Calculated properties

TaRh6In5 (Cmmm) by DFT (PBEsol) → modulus of elasticity in shear 68 GPa, Young's modulus of elasticity 181 GPa
CeBiHf6Si8O32 (I-4) by r2SCAN meta-GGA (remark: the magnetic order is undecided) → net magnetic moment μ 0.02 Bohr magnetons per atom
Ni2ZnGa (Fm-3m) by r2SCAN meta-GGA → formation enthalpy -0.33 eV per atom
Cu4O3 (I41/amd) by r2SCAN+U → mean atomic volume 11.9 Å^3/atom [observed: volume 12.09 Å³/atom (diffraction)]
SrGeN2 (I-42d) by r2SCAN meta-GGA → donor level depth EC − ED (hydrogenic model) 23.99 meV, effective Bohr radius of a hydrogenic donor 20.9 Å, static dielectric constant for point-charge screening 14.3
HfTi2B6 (R-3m) by r2SCAN meta-GGA → compression modulus 257 GPa
MgScZrTi2N5 (R3m) by r2SCAN meta-GGA → net magnetic moment μ 0.00 Bohr magnetons per atom
α-AgGaO2 (R-3m) by HSE06 hybrid DFT → calculated smallest direct gap 3.42 eV, calculated band gap with SOC 2.01 eV [observed: band gap 2.38 eV (α, delafossite); AgGaO2 (Pna21): band gap 2.19 eV (powder)]
TiAl2Si (P42/mmc), (001) facet by r2SCAN meta-GGA → γ_surf 1.70 J m-2
HgIr2S5 (C2/m) by r2SCAN meta-GGA → net magnetic moment μ 0.00 Bohr magnetons per atom
Rb2ZnZrSeS3 (Cm) by r2SCAN meta-GGA → modulus of elasticity in shear 22 GPa, Young's modulus of elasticity 56 GPa
CuC12As4N12F31 (P1), (10-1) facet by r2SCAN+rVV10 (remark: perhaps lowered by a distortion) → γ_surf 0.09 J m-2
Co18Ni14IrCu7 (R3m), (0001) surface by RPBE → RPBE adsorption energy of C 2.67 eV
Pd5Cu4Be9 (P4/mmm) by r2SCAN meta-GGA → formation enthalpy -0.34 eV per atom
Tm3YS6 (R3) by r2SCAN meta-GGA → mean atomic volume 24.4 Å^3/atom
Ca2Ta2O7 (Fd-3m) by r2SCAN meta-GGA (remark: without LO-TO splitting) → ω_max(Γ) 910 cm⁻¹
KNa10Al11O22 (Cm) by r2SCAN meta-GGA → compression modulus 89 GPa
SrCaCeIrO6 (P21) by r2SCAN+U → mass per unit volume 6.77 g/cm^3, formation energy with respect to competing phases 76 meV atom⁻¹
SO2 (Aea2), (120) facet by r2SCAN meta-GGA → γ_surf 0.09 J m-2
hexagonal Y2O2S (P-3m1) by r2SCAN meta-GGA → formation enthalpy -3.52 eV per atom
Zr8Pb5C6 (P2/m) by r2SCAN meta-GGA → mass per unit volume 8.35 g/cm^3, formation energy with respect to competing phases 52 meV atom⁻¹, cohesive energy per atom 6.26 eV per atom, DOS(EF) 0.24 per eV per atom
Dy6Co2Ga (Immm) by r2SCAN meta-GGA → mass per unit volume 8.92 g/cm^3, formation energy with respect to competing phases 17 meV atom⁻¹
Au3Zn (R-3m) by r2SCAN meta-GGA → calculated bandgap energy 0.00 eV
WO2 (P63/mmc) by HSE06+D3 → calculated smallest direct gap 2.38 eV, calculated band gap with SOC 1.64 eV, mass per unit volume 10.84 g/cm^3, formation energy with respect to competing phases 46 meV atom⁻¹ [observed: WO2 (monoclinic, P21/c): density 10.8 g/cm³ (298 K)]
Ag3Al2O4 (R-3m) by r2SCAN meta-GGA → net magnetic moment μ 0.00 Bohr magnetons per atom
Ra5Sb4Te3 (C2/m) by r2SCAN+rVV10 → modulus of elasticity in shear 14 GPa, Young's modulus of elasticity 36 GPa
Ba5Pt2Ga2O5 (P4/nmm) by r2SCAN meta-GGA → formation enthalpy -2.13 eV per atom
BaCaMgTe3 (C2/m) by r2SCAN+rVV10 → mean atomic volume 34.4 Å^3/atom
Sn3Ge(PO4)4 (P21) by r2SCAN meta-GGA → net magnetic moment μ 0.00 Bohr magnetons per atom
CaHf3O7 (R-3m) by r2SCAN meta-GGA → mean atomic volume 11.6 Å^3/atom
Ba5(BO3)3Br (C2221) by r2SCAN+rVV10 → mean atomic volume 17.2 Å^3/atom
O1-NiO2 (P-3m1) by r2SCAN+U → mass per unit volume 4.89 g/cm^3, formation energy with respect to competing phases 144 meV atom⁻¹